DFT results

orthorhombic PtP$_2$O$_6$ [Pmna, #53] by GW (G₀W₀@r2SCAN) -> calculated bandgap energy 5.64 eV
monoclinic LiEuYS$_3$ [C2/m, #12] by DFT-HSE06 -> calculated bandgap energy 0.88 eV
tetragonal Pd$_2$ZnAl$_2$ [P4/mbm, #127] by DFT-r2SCAN -> calculated bandgap energy 0.00 eV
orthorhombic CaLa$_2$Te$_3$ [Immm, #71] by DFT-HSE06 -> calculated bandgap energy 0.00 eV
tetragonal VW$_2$Al [P4$_2$/mmc, #131] by DFT-r2SCAN -> calculated bandgap energy 0.00 eV
NiPd9Sn2 [P4/mmm] by DFT-r2SCAN -> calculated bandgap energy 0.00 eV
tetragonal SrPd$_2$As$_2$ [P4/mmm, #123] by DFT-HSE06 -> calculated bandgap energy 0.00 eV [expt.: SrPd2As2 (ThCr2Si2 type, collapsed tetragonal, I4/mmm): band gap = 0 eV (a metal, no gap)]
defect chalcopyrite CdIn2Te4 [I-4] by GW (G₀W₀@r2SCAN) -> calculated bandgap energy 1.87 eV [expt.: band gap = 1.26 eV]
triclinic C$_{16}$H$_{10}$FNOS [P-1, #2] by DFT-HSE06 -> calculated bandgap energy 3.20 eV
C6H4Br2O [P21/c] by r2SCAN+rVV10 -> calculated bandgap energy 3.84 eV
trigonal Sr$_3$Al$_2$SbO$_9$ [P-3m1, #164] by DFT-HSE06 -> calculated bandgap energy 0.00 eV
monoclinic Na$_3$NiGa$_2$O$_6$ [C2/m, #12] by DFT-HSE06 -> calculated bandgap energy 2.33 eV
rhombohedral Ba$_6$PtCuAu$_2$ [R3, #146] by DFT-r2SCAN -> calculated bandgap energy 0.00 eV
tetragonal Mg$_2$TeS [I-42d, #122] by DFT-HSE06 -> calculated bandgap energy 3.40 eV
tetragonal Na4OIBr [I4mm] by DFT-HSE06 -> calculated bandgap energy 3.56 eV
Ti2TaO6 [C2/m] by DFT-HSE06 -> calculated bandgap energy 1.41 eV
tetragonal Hg$_2$SiS$_4$ [I-42m, #121] by r2SCAN+rVV10 -> calculated bandgap energy 1.56 eV
orthorhombic AuAsTe [Ima2, #46] by DFT-HSE06 -> calculated bandgap energy 0.00 eV
triclinic BaBeP$_2$O$_7$ [P-1, #2] by DFT-HSE06 -> calculated bandgap energy 7.73 eV
orthorhombic NaAgSnCl$_4$ [Imma, #74] by r2SCAN+rVV10 -> calculated bandgap energy 2.89 eV
Tl2NpF6 [Cmcm] by DFT-HSE06 -> calculated bandgap energy 3.79 eV
hexagonal Zr$_2$Fe$_3$Ru [P6$_3$/mmc, #194] by DFT-HSE06 -> calculated bandgap energy 0.00 eV
monoclinic Li$_2$HgS$_2$ [C2/m, #12] by DFT-r2SCAN -> calculated bandgap energy 2.75 eV
monoclinic K2OsI2Cl4 [C2/m] by DFT-HSE06 -> calculated bandgap energy 1.31 eV
hexagonal CaRh$_3$Ge$_2$ [P6/mmm, #191] by DFT-r2SCAN -> calculated bandgap energy 0.00 eV
monoclinic Ga$_4$SnSe$_7$ [Pc, #7] by DFT-HSE06 -> calculated bandgap energy 2.61 eV [expt.: band gap = 2.55 eV (monoclinic, single crystal)]
C7H4N2O2 [P212121] by DFT-HSE06 -> calculated bandgap energy 3.74 eV
tetragonal Co$_2$Pd$_2$AsP [P4mm, #99] by DFT-HSE06 -> calculated bandgap energy 0.00 eV
monoclinic Sr$_3$Co$_3$O$_8$ [Cm, #8] by DFT-HSE06 -> calculated bandgap energy 0.86 eV
trigonal YbRu$_2$O$_6$ [P-31m, #162] by DFT-r2SCAN -> calculated bandgap energy 0.15 eV
ZnRe2O8 [P-3m1] by DFT-HSE06 -> calculated bandgap energy 5.58 eV
orthorhombic KAgPuS$_3$ [Cmcm, #63] by DFT-HSE06 -> calculated bandgap energy 1.41 eV